Simulation summary

crystal & space group & functional & V/N [A^3/atom] & measured \\
\hline
InMo3S3 & P6_3/m & r²SCAN & 20.8 & - \\
1T-titanium(IV) telluride & P-3m1 & r²SCAN & 28.8 & volume = 26.76 Å³/atom (diffraction) \\
LiRu7Rh4 & P-6m2 & GGA-PBEsol & 13.4 & - \\
zinc-blende Ge0.5Si0.5 & F-43m & r2SCAN+rVV10 & 21.2 & - \\
NF3·3HF & R-3 & r2SCAN+rVV10 & 11.1 & - \\
ruthenium diboride (RuB2) & R-3m & optB86b-vdW & 8.9 & RuB2 (Pmmn): volume = 8.97 Å³/atom (diffraction) \\
germanium(II) selenide (GeSe) & Pbam & optB86b-vdW & 23.9 & GeSe (Pnma): volume = 22.91 Å³/atom (diffraction) \\
HfV3O9 & Cc & r2SCAN+U & 16.8 & - \\